YZr5Al4 (space group P4/mmm)
functional: DFT-LDA
volume: 19.5 Å³/atom

V (space group Fm-3m)
functional: GGA-PBEsol
volume: 13.4 Å³/atom
lab value: V (Im-3m): volume 13.88 Å³/atom (diffraction)

Ca2HgP2 (space group I4/mmm)
functional: r²SCAN0
volume: 27.3 Å³/atom

HfTi2Se6 (space group P-31m)
functional: r²SCAN+rVV10
volume: 23.2 Å³/atom

MgCdSe2 (space group Pmc2_1)
functional: r²SCAN
volume: 27.5 Å³/atom

AlZr4InC2 (space group P-6m2)
functional: r²SCAN
volume: 17.9 Å³/atom

m-zirconium dioxide
functional: GGA-PBEsol
remark: doubtful: two programs disagree under PBEsol
volume: 11.6 Å³/atom
lab value: volume 11.70 Å³/atom (diffraction)

Ga5PBi2Sb2 (space group R3m)
functional: HSE12s
volume: 28.3 Å³/atom

MgHg5S3Se3 (space group P3m1)
functional: CAM-B3LYP
volume: 27.3 Å³/atom

KSnSe3 (space group P-1)
functional: r²SCAN
volume: 32.2 Å³/atom

Pb3SnSTe3 (space group R3m), ε_[0001] = +2%, uniaxial
functional: HSE
volume: 32.2 Å³/atom

Y2TeSe (space group R3m), ε_[11-20] = +0.75%, uniaxial
functional: PET-OMat-S (machine-learned potential)
volume: 26.7 Å³/atom

Ca6Bi3IBr2 (space group C2/m)
functional: HSE
volume: 34.4 Å³/atom

SrY3Zn2 (space group P4/mmm)
functional: PET-OMAD-S (machine-learned potential)
volume: 27.5 Å³/atom

CuPdP (space group P4/nmm)
functional: r²SCAN
volume: 13.6 Å³/atom

TaTi2C (space group P63/mmc)
functional: HSE
volume: 14.2 Å³/atom

NbMoPtAl5 (space group Pmm2)
functional: rMS-RPBEl
volume: 15.4 Å³/atom

Y2HfTi3Ir4 (space group C222)
functional: PET-OMAD-S (machine-learned potential)
volume: 19.3 Å³/atom

Nb3In (space group P4/mmm)
functional: PET-OMat-S (machine-learned potential)
volume: 19.2 Å³/atom
lab value: Nb3In (Pm-3n): volume 18.64 Å³/atom (diffraction)

Cd2STe (space group I-42d)
functional: DFT-LDA
volume: 27.7 Å³/atom

Hf2TiCoV4Ge4 (space group Amm2), under 15 GPa
functional: r²SCAN+rVV10
volume: 14.2 Å³/atom

Y4AlGaN6 (space group C2/m)
functional: rev-vdW-DF2
volume: 12.9 Å³/atom

YCoNi3Sn (space group P2/m)
functional: r²SCAN
remark: doubtful: a missing or small moment may come from starting with too little spin, or none
volume: 14.9 Å³/atom

Pb3CdS2Se2 (space group R3m), ε_[11-20] = -1.5%, uniaxial
functional: r²SCAN
volume: 26.2 Å³/atom

Ga2SeS (space group P3m1)
functional: r²SCAN+D3(BJ)
volume: 23.0 Å³/atom

CaAg2In (space group Fm-3m), at 3 GPa
functional: PET-MAD-S 1.6 (machine-learned potential)
volume: 20.5 Å³/atom

AgHg2GaTe4 (space group I-42m)
functional: r²SCAN0
volume: 32.5 Å³/atom

HfFeNiSi2 (space group I-4m2), ε_[001] = -0.8%, uniaxial
functional: HSE
volume: 13.2 Å³/atom

zincblende gallium antimonide, ε_biax = +0.8% in the (111) plane
functional: LAK
volume: 31.0 Å³/atom

Rh3AsP (space group I212121), +1.6% biaxial strain in the (100) plane
functional: HISS
volume: 14.4 Å³/atom

BaRh2Ga (space group R-3m)
functional: r²SCAN
volume: 23.8 Å³/atom

MoIr5 (space group Cmmm)
functional: HSE12s
volume: 14.0 Å³/atom